Computed values

1. scandium germanide Sc11Ge10 [I4/mmm, No. 139], pH: 7: a Pourbaix diagram (r2SCAN, with tabulated energies of ions and oxides) Gibbs free energy relative to the stable Pourbaix phases at 0 V and pH 7 2.42 eV per atom, fraction of atoms, not counting oxygen and hydrogen, that pass into solution or the gas phase at pH 7 and a potential of 0 V 0.00 %, volume of O-bearing solid corrosion products normalized to the volume of material consumed (pH 7, 0 V) 1.5